| Compound | Space group | Case | Method | Volume [Å³/atom] | experimental value |
|---|---|---|---|---|---|
| Bi4 Sn1 | I4/mmm, tetragonal | - | PET-OMAD-S (machine-learned potential) | 29 | - |
| ordered W0.6Mo0.4Si2 | Fmmm, orthorhombic | - | PET-MAD-S 1.6 (machine-learned potential) | 13 | - |
| Ge2AlTaO6 | P4/mmm | - | PBE | 12 | - |
| Hf1 O9 Sr3 Ti2 | P4/mmm, tetragonal | at 8 GPa | SevenNet-0 (machine-learned potential) | 12 | - |
| Nb2RuAg | P4/mmm | - | vdW-DF2 | 18 | - |
| Ag2 Au3 In2 Sn2 | Imm2, orthorhombic | -2.25% biaxial strain in the (100) plane | SevenNet-0 (machine-learned potential) | 24 | - |
| ordered Si0.5Ge0.25Sn0.25 | P3m1, trigonal | -1.5% biaxial strain in the (0001) plane | PET-OMAD-S (machine-learned potential) | 23 | - |
| Hf1 Sb1 | Pm-3m, cubic | - | PBE | 22 | - |
| ordered RbBr0.5Cl0.5 | P4/mmm, tetragonal | - | PET-MAD-S 1.6 (machine-learned potential) | 33 | - |
| Bi1 Mg2 Rb2 Sb1 | P4mm, tetragonal | +2% uniaxial strain along [001] | PET-MAD-S 1.6 (machine-learned potential) | 35 | - |
| ordered Ta0.5Nb0.5Ru | P4/mmm, tetragonal | - | PBEsol | 16 | - |
| Mo1 Ni1 Si1 | F-43m, cubic | - | PBE | 15 | - |
| Ni1 Si1 Ta1 | F-43m, cubic | - | PET-OMat-S (machine-learned potential) | 15 | - |
| Al3 As3 Ga1 P1 | R3m, rhombohedral | +2% biaxial strain in the (0001) plane | PBE | 24 | - |
| Al2 As3 Ga4 P3 | Cm, monoclinic | - | PBE | 22 | - |
| Bi1 Co1 Zr1 | F-43m, cubic | -0.75% uniaxial strain along [110] | r2SCAN | 20 | - |
| ordered Hf0.25Ti0.75O2 | Cm, monoclinic | - | PBEsol | 12 | - |
| Al | Fm-3m | - | SevenNet-0 (machine-learned potential) | 16 | volume 16.60 Å³/atom (diffraction) |
| VPt2Si3 | Pmc21 | -1.2% biaxial strain in the (001) plane | PET-OMAD-S (machine-learned potential) | 14 | - |
| Co1 P2 Zr1 | P4/nmm, tetragonal | +2% uniaxial strain along [001] | MACE-MPA-0 (machine-learned potential) | 14 | - |
| B1 N2 Sc1 | Cmm2, orthorhombic | - | r2SCAN+rVV10 | 13 | - |
| Fe2CrCGe | Cmcm | - | PBE | 11 | - |
| C4 Mo1 Ti2 Zr1 | C2/m, monoclinic | +2.25% biaxial strain in the (001) plane | r2SCAN | 11 | - |
| wurtzite CdSe | P63mc, hexagonal | +1% uniaxial strain along [0001] | bond-order (force field) | 28 | unstrained CdSe (P63mc): volume 28.05 Å³/atom (diffraction) |